{"formula": "L12 Fe3Pt", "experiment": "a = 3.727 Å", "xc": "PBE", "length of lattice vector a [Å]": 3.735, "ρ_calc [g/cm3]": 11.55, "average nearest-neighbor distance [Å]": 2.641}
{"formula": "Ti6GaPb", "sg": "P-6m2", "case": "8 GPa", "xc": "PET-MAD-S 1.6 (machine-learned potential)", "mean atomic volume [Å3/atom]": 16.4}